* BiGe2O10Sb3 (#1): evGW@r2SCAN calculated bandgap 4.5 eV
* Ni2TlSe2 (I4/mmm): rVV10 calculated bandgap 0.0 eV; vs measured: band gap = 0 eV (metallic, no gap)